GGA-PBEsol predicts that RhPtTi2 (P4/mmm, no. 123) has a formation energy of -0.78 eV per atom.
r²SCAN gives beta-tridymite SiO2 (+2.4% axial strain along [11-20] at fixed cross-section) a computed smallest direct gap of 5.958 eV. In the lab, unstrained SiO2 (P42/mnm) shows an optical gap of 8.75 eV (single crystal, 290 K, optical absorption threshold).
DFT-LDA gives InGa3O6 (R3, no. 146) a lattice constant a of 5.090 Å, a lattice constant c of 13.56 Å, a density of 6.877 g/cm³, a mean distance to the nearest neighbour of 1.940 Å, a shortest distance from In to its first shell of neighbours of 2.072 Å and a longest distance from In to its first shell of neighbours of 2.248 Å.
Stillinger-Weber (force field) gives Zn2Cd2SeTe3 (R3m, no. 160) (biaxially strained by -3.6% in the (0001) plane) a volume of 28.2 Å³ per atom.
DFT-LDA gives In4Te2SeS (P3m1, no. 156) a bulk modulus of 30 GPa.
GGA-PBE gives Mn2FeZnC (P4/mmm, no. 123) (+1.6% axial strain along [001] at fixed cross-section) a magnetic moment of 1.22 μB per atom.
GGA-PBE predicts that GeSi2O6 (C2, no. 5) has an electron effective mass of 0.54 electron masses.
PBE+D4 predicts that 6H-ZnS (P63mc, no. 186) (relaxed from P63mc polymorph 2) (remark: doubtful: it includes the strain energy of another functional's geometry) has a formation energy of -0.94 eV per atom. As measured, ZnS (phase not stated) has a formation enthalpy of -203.48 kJ/mol, or -1.0545 eV/atom (298 K).
GGA-PBEsol gives CdZn2S2Se (I-4m2, no. 119) (+2% axial strain along [100] at fixed cross-section) (remark: without LO-TO splitting) a highest zone-center phonon of 298 cm⁻¹.
GFN1-xTB (tight binding) gives beta-Si3N4 (P63/m) (-2% biaxial strain in the (10-10) plane) a computed smallest direct gap of 5.083 eV. Experimentally, unstrained Si3N4 (c (cubic), Fd-3m) has a band gap of 4.8 eV.
GGA-PBE predicts that Eu3FeO (Pm-3m, no. 221) (biaxially strained by -3% in the (110) plane) has a volume of 23.3 Å³ per atom.
GGA-PBEsol predicts that Be12Ta (I4/mmm, no. 139) (biaxially strained by +3% in the (100) plane) has a density of states within about 0.4 eV of the Fermi level of 0.196 states/eV per atom and a mean in-plane stress, positive in tension of 9.803 GPa.
GGA-PBEsol predicts that PdNi2 (P-3m1, no. 164) (remark: doubtful: the run may have ended in a false, metastable or unconverged electronic or spin state) has a density of states within about 0.2 eV of the Fermi level of 1.151 states/eV per atom, a mean Fermi velocity of 2.824 10⁵ m/s and a largest spin moment on one atom of 0.000 μB.
GGA-PBEsol gives ScTi3C4 (Cmmm, no. 65) (biaxially strained by -3% in the (010) plane) a computed band gap of 0.00 eV.
GGA-PBE predicts that MgTaO3 (Pm-3m) has a formation energy of -2.24 eV per atom.
GGA-PBE gives LiAgF2 (Pmn21, no. 31) a volume of 13.5 Å³ per atom.
GGA-PBE gives Mg2ZrTiS6 (R3, no. 146) (uniaxial strain ∥ [11-20]: -3%) a volume of 20.1 Å³ per atom.
GGA-PBE predicts that Li2TaPO6 (R3, no. 146) has a bulk modulus of 174 GPa.
GGA-PBEsol gives Li2NaPb (Fm-3m, no. 225) (remark: without LO-TO splitting) a highest zone-center phonon of 279 cm⁻¹.
GGA-PBE predicts that CrFeNi2P2 (P-62m, no. 189) (biaxially strained by +1.5% in the (0001) plane) has a lattice constant a of 5.904 Å, a lattice constant c of 6.829 Å, a density of 6.939 g/cm³, a mean distance to the nearest neighbour of 2.279 Å, a shortest distance from Cr to its first shell of neighbours of 2.377 Å and a longest distance from Cr to its first shell of neighbours of 2.710 Å.
GGA-PBEsol predicts that PtLiAu2 (P2/m, no. 10) has a density of 15.93 g/cm³, a mean distance to the nearest neighbour of 2.728 Å, a lattice constant a of 4.901 Å, a lattice constant b of 2.788 Å, a lattice constant c of 13.64 Å and a β of the conventional cell of 91.63 °.
HSEsol gives B1 InN (in the ScN lattice) a computed smallest direct gap of 3.286 eV. In the lab, unstrained InN (wurtzite, P63mc) shows a band gap of 0.7 eV (298 K, approximate).
rVV10 predicts that GeBi2Se2Te2 (R3m, no. 160) (remark: doubtful: the gap is so narrow that the bands may be inverted) has an electron effective mass of 0.12 electron masses.
mBJ predicts that GaAlBN3 (P3m1) (at 5 GPa) has a computed smallest direct gap of 4.328 eV.